DFT results

Crystal	Symmetry	Theory	Elastic tensor component C<sub>33</sub> [GPa]	Elastic tensor component C<sub>44</sub> [GPa]	Elastic tensor component C<sub>66</sub> [GPa]	lab value
CoP3	Im-3	DFT-PBE	316	112	112	-
Cr<sub>2</sub>GaC	P6<sub>3</sub>/mmc	rVV10	305	120	110	-
barite (BaSO<sub>4</sub>)	-	SCAN	124	12.2	24.7	-
zinc-blende CdTe	-	r2SCANh	52.5	20.9	20.9	C44 = 19.6 GPa (zincblende, 77 K)
zinc-blende InSb	-	r2SCANh	66.9	31.3	31.3	C44 = 30.2 GPa (single crystal, 300 K)
antifluorite Mg<sub>2</sub>Ge	Fm-3m	HSE06+D3	132	53.9	53.9	C44 = 46.5 GPa (sound velocities)
euclase (BeAlSiO<sub>4</sub>(OH))	-	HSE06+D3	334	111	84.2	-
karrooite (MgTi<sub>2</sub>O<sub>5</sub>)	Cmcm	r2SCANh	279	85.5	57.2	-
ZrB<sub>12</sub>	Fm-3m	BLYP	426	243	243	C44 = 265 GPa (low-temperature measurement)
antifluorite Mg<sub>2</sub>Sn	Fm-3m	PBE+D3	79.0	34.7	34.7	C44 = 36.6 GPa
γ-Ni<sub>2</sub>SiO<sub>4</sub>	-	revPBE	298	82.7	82.7	C44 = 106 GPa (single crystal, 293 K, Brillouin spectroscopy)
wolframite InTaO<sub>4</sub>	P2/c	revPBE+D3	284	73.4	67.1	-
filled skutterudite CeFe4P12	Im-3	OFR2	367	133	133	-
titanite-type CaSi<sub>2</sub>O<sub>5</sub>	-	HSEsol	389	33.1	100	-
Ca(OH)<sub>2</sub>	P-3m1	optB86b-vdW	48.2	13.4	36.6	C33 = 35.4 GPa (single crystal, Brillouin scattering), C44 = 12 GPa (single crystal, Brillouin scattering), C66 = 35 GPa (single crystal, Brillouin scattering)
CoCO3	R-3c	r2SCAN0	168	58.5	83.2	-
CaSnSiO<sub>5</sub>	C2/c	BLYP	182	38.8	40.6	-
cubic Na<sub>2</sub>S	-	RPBE	50.1	16.1	16.1	C44 = 21.3 GPa (antifluorite)
orthorhombic SnSe	Pnma	rev-vdW-DF2	37.9	36.8	14.4	-
antigorite (Mg<sub>48</sub>Si<sub>34</sub>O<sub>85</sub>(OH)<sub>62</sub>)	-	DFT-PBE	182	63.2	15.9	-
rock-salt KCl	-	B3LYP	36.8	7.0	7.0	C44 = 6.3 GPa (cubic, single crystal)
benitoite (BaTiSi<sub>3</sub>O<sub>9</sub>)	-	revTPSS	210	56.2	59.4	-
rutile-type MnF<sub>2</sub>	-	vdW-DF3-opt2	158	25.8	66.6	C33 = 169.1 GPa (single crystal, 200 K, ultrasonic velocity), C44 = 30.9 GPa (rutile, single crystal, resonance frequency), C66 = 72.08 GPa (rutile, single crystal, 300 K, ultrasonic velocity)
aluminate sodalite Ca<sub>4</sub>Al<sub>6</sub>WO<sub>16</sub>	I-43m	r2SCAN0	120	60.0	60.0	-